Calculated properties

PET-MAD-S 1.6 (machine-learned potential) gives TaNbC2 (C2/m) an average volume per atom of 11.2 Å3/atom. SevenNet-0 (machine-learned potential) predicts that In2AlN3 (Cmc2_1) has an average volume per atom of 14.1 Å3/atom. r2SCAN meta-GGA predicts that zinc-blende AlAs has an average volume per atom of 22.9 Å3/atom. When it is measured, the volume is 22.67 Å³/atom (diffraction). PBE+D3(BJ) gives In4P3Cl3 (P-1) (-1% equibiaxial strain in (001)) an average volume per atom of 24.2 Å3/atom.